Crystal & Space group & Case & Functional & Remark & Result & lab value \\
\hline
Sc3Al & I4/mmm & - & HSE06 & - & atomic volume 22.1 A^3/atom & - \\
Zr2S4Br3Cl & P1 & - & DD-r2SCANH & - & calculated lowest direct bandgap 3.086 eV & - \\
SrCo2Ge2 & I4/mmm & - & HSEsol & - & atomic volume 16.7 A^3/atom & - \\
Ba2PtSe & P4/mmm & - & WC+SOC & doubtful & directionally averaged hole effective mass (harmonic mean) 0.378 m0 & - \\
K2Cd2OSe2 & C2/m & +3% biaxial strain in the (010) plane & LDA & - & strain energy E_s 7.462 meV/atom; average in-plane stress (tensile positive) 1.625 GPa & - \\
Mg4SSeTe2 & R3m & - & r2SCAN+SOC & - & calculated lowest direct bandgap 1.944 eV & - \\
MgZn2O3 & Imm2 & - & PBEsol & - & formation energy per atom -1.87 eV atom⁻¹ & - \\
YRuO3 & Pnma & - & MS-PBEl & - & DOS within ~0.4 eV of E_F 0.426 states/eV per atom; spin polarization near E_F -52.36 %; maximum atom-resolved spin moment 0.761 μB & ordered moment 0.33 μB (for Ru, 1.7 K, neutron powder diffraction) \\
Sr2ScNbO6 & Fm-3m & - & PBEsol & - & ε(0) 235.2 & - \\
ScIn4N5 & I-4m2 & - & PBEsol & - & atomic volume 15.2 A^3/atom & - \\
InAlSi2 & P4/mmm & - & LDA & - & atomic volume 17.9 A^3/atom & - \\
Hf2Pt2ZnHg & C2/m & - & HSE06 & - & lowest ω_opt(Γ) (< 0 if imaginary) 57.78 cm^-1 & - \\
BClBrI & P21/m & - & HSE06+D3 & - & atomic volume 36.6 A^3/atom & - \\
TiCu3 & P63/mmc & on the lattice of TiRh3 & PBEsol & - & bulk resistivity at room temperature 56.4 μΩ·cm & - \\
KLi2Sb & Amm2 & - & HSE06 & - & m_e* 0.24 m0 & - \\
Cd3HgZn2Te6 & P3m1 & at 1.5 GPa & HISS+SOC & - & calculated band-gap energy 1.20 eV & - \\